Calculated properties

Within r2SCAN, orthorhombic Sn3VO8 (Immm, orthorhombic) (remark: doubtful: the cell and its end members may not have kept one structure) is found to have an energy of mixing from SnO2 and VO2 in the P42/mnm structure of 29.64 meV/atom.

TiNiPd2 (P4/mmm) (at 3 GPa) was studied in HSE06, where its lowest optical phonon at the zone centre (negative if imaginary) equals 132.3 cm⁻¹.

cubic MoN2 (Fd-3m, cubic) was studied in PET-OMAD-S (machine-learned potential) (remark: without LO-TO splitting), where its highest zone-center phonon frequency equals 1142 cm-1.

tetragonal Fe2CaSi2 (I4/mmm, tetragonal) was studied in r2SCAN, where its net magnetic moment equals 0.81 μB/atom.

Within PBEsol, rhombohedral NbLu2LiO6 (R3, rhombohedral) (in the unit cell of LiLa2NbO6) is found to have a static dielectric constant of 24.2.

Within PET-OMAD-S (machine-learned potential), rhombohedral In3S (R-3m, rhombohedral) is found to have a formation energy of -0.21 eV/atom.

rhombohedral Sb2S2Se (R3m, rhombohedral) was studied in r2SCAN+D3(BJ), where its hole mass (harmonic mean over directions) equals 0.576 m_e.

Measurements on Y2S3 (P21/m) find a volume of 23.57 Å³/atom (293 K, diffraction). monoclinic Y2S3 (C2/m, monoclinic) was studied in r2SCAN, where its volume equals 25.9 Å³/atom.

When Ge0.2Si0.8 (alloy, amorphous) is measured, the optical gap is 1.62 eV (film, hydrogenated (a-Si1-xGex:H), glow discharge). tetragonal ordered Ge0.2Si0.8 (I-4m2, tetragonal) (at a pressure of 1.5 GPa) was studied in BLYP, where its calculated band gap equals 0.76 eV.

trigonal TiSi2S6 (P-31m, trigonal) was studied in r2SCAN, where its volume equals 17.3 Å³/atom.

rhombohedral Al4BAs5 (R3m, rhombohedral) was studied in PET-MAD-S 1.6 (machine-learned potential), where its bulk modulus equals 75 GPa.

Within HSE06, monoclinic PdKRb2Cl4F2 (C2/m, monoclinic) (remark: doubtful: the cell and its end members may not have kept one structure) is found to have an energy of mixing from Rb2KPdF6 and Rb2KPdCl6 in the I4/m structure of -11.58 meV/atom.

Within HSEsol+SOC, tetragonal Mo3Ta5 (P4/mmm, tetragonal) is found to have a volume of 16.6 Å³/atom.

Within HISS, trigonal ordered Mg0.5Hg0.25Zn0.25S (P3m1, trigonal) (at a pressure of 1 GPa) is found to have a volume of 22.1 Å³/atom.

rhombohedral CS2 (R-3c, rhombohedral) was studied in HSE06+D3(BJ), where its volume equals 26.1 Å³/atom.

VPt (P4/mmm) (+2% biaxial strain in the (001) plane, other dimensions held) was studied in r2SCAN, where its density of states within about 0.2 eV of the Fermi level equals 0.712 states/eV per atom, its mean Fermi velocity equals 4.332 10⁵ m/s, its energy relative to the unstrained cell equals 21.56 meV/atom and its mean in-plane stress, positive in tension equals 11.51 GPa.

tetragonal PdHfAg (P4/nmm, tetragonal) was studied in SevenNet-l3i5 (machine-learned potential), where its lowest optical phonon at the zone centre (negative if imaginary) equals 65.00 cm⁻¹.

tetragonal ordered MnIn0.5Ga0.5 (P4/mmm, tetragonal) was studied in SCAN+rVV10, where its net magnetic moment equals 1.73 μB/atom.

Within HSE06, orthorhombic ordered Rb0.5Na0.5HI2 (I222, orthorhombic) is found to have a bulk modulus of 7 GPa.

Within r2SCAN+D3(BJ), Be2Cl3I (Cm) is found to have a lowest optical phonon at the zone centre (negative if imaginary) of 53.05 cm⁻¹.

rhombohedral MgSrC2O6 (R-3, rhombohedral) was studied in HSE06, where its volume equals 11.6 Å³/atom.

Within PBEsol, PdAuSn (I4mm) is found to have a bulk modulus of 134 GPa.

Sr3Lu2Ag2O5Se2 (I4/mmm) (on the lattice of Sr3Sc2Ag2O5Se2) was studied in r2SCAN, where its mean distance to the nearest neighbour equals 2.392 Å and its mean distance from the Lu site to its 5 nearest neighbours equals 2.088 Å.

rhombohedral SnMgPb2Te4 (R3m, rhombohedral) (biaxially strained by +2% in the (11-20) plane, cell otherwise fixed) was studied in CHGNet 0.3.0 (machine-learned potential) (remark: without LO-TO splitting), where its highest zone-center phonon frequency equals 142 cm-1.